Simulation summary

Calculations on YNi3Ag2 (P6/mmm, no. 191) with MACE-MPA-0 (machine-learned potential) (remark: without LO-TO splitting) yield an ω_max(Γ) of 246 cm-1.
With PET-OMat-S+D3(BJ) (machine-learned potential), we obtain for CdHgZn4S6 (P3m1, no. 156) a heat of formation of -0.70 eV atom⁻¹.
With PET-OMAD-S (machine-learned potential), we obtain for ReIr5 (Cmmm, no. 65) a lowest optical phonon frequency at Γ (imaginary shown as negative) of 102.5 cm-1.
Calculations on NbNiCuAl (F-43m, no. 216) with PET-OMAD-S (machine-learned potential) yield an isotropic shear modulus μ (Hill approximation) of 41.76 GPa, a VRH Young's modulus of 115.3 GPa, a C11 of 191.6 GPa, a C12 of 146.3 GPa, a C44 of 62.91 GPa and a Hill-averaged Poisson ratio of 0.381.
Calculations on Pb3Zn3Se5Te (P3m1) with DFT-HSE06 yield a me* of 0.82 mₑ.
Calculations on Hg3CdSSe3 (R3m) with SevenNet-l3i5 (machine-learned potential) yield a lowest optical phonon frequency at Γ (imaginary shown as negative) of -72.38 cm-1.
With DFT-PBEsol, we obtain for Sr3BiO (Pm-3m) a volume per atom of 26.9 Å³ per atom.
Calculations on foordite (SnNb2O6) (uniaxial strain ∥ [100]: -3.6%, transverse dimensions constant) with DD-RSH-CAM yield a calculated band gap of 2.64 eV. Experiment gives unstrained SnNb2O6 (C2/c) a band gap of 2.4 eV.
Calculations on Li2HgBr4 (I-42m) (at 1.5 GPa) with DFT-r2SCAN yield a lowest optical phonon frequency at Γ (imaginary shown as negative) of 42.64 cm-1, a mean clamped-ion dielectric constant of 3.553, a static refractive index n(0) averaged over directions of 1.885 and a birefringence Δn (ne − no) of -0.023.
With MACE-MPA-0 (machine-learned potential), we obtain for Be3ZnSeTe3 (Pm, no. 6) an isotropic shear modulus μ (Hill approximation) of 33.44 GPa, a VRH Young's modulus of 85.19 GPa, a Hill-averaged Poisson ratio of 0.274, a speed of sound (longitudinal, polycrystalline) of 4.647 km/s, a transverse acoustic velocity vT in polycrystalline form of 2.594 km/s and a Debye temperature from elastic wave velocities of 301.7 K.
With DFT-r2SCAN, we obtain for Ti2Ag3 (C2/m, no. 12) a net spin moment of 0.66 μB/atom.
Calculations on BaRaSr4S6 (C2/m, no. 12) with DFT-r2SCAN yield a volume per atom of 29.8 Å³ per atom.